NaPTeO5 (P-1): calculated and measured properties

Band gap. In the lab it is 3.83 eV (powder, 298 K, UV-vis-NIR diffuse reflectance). Calculations give 5.09 eV with HSE06, 6.15 eV with GW (G0W0 from r2SCAN), 10.32 eV with LC-ωPBE, 3.76 eV with PBEsol+D3(BJ), 4.28 eV with r2SCAN, 3.97 eV with r2SCAN-L, 4.18 eV with r2SCAN+rVV10, 4.17 eV with SCAN and 3.69 eV with PBEsol.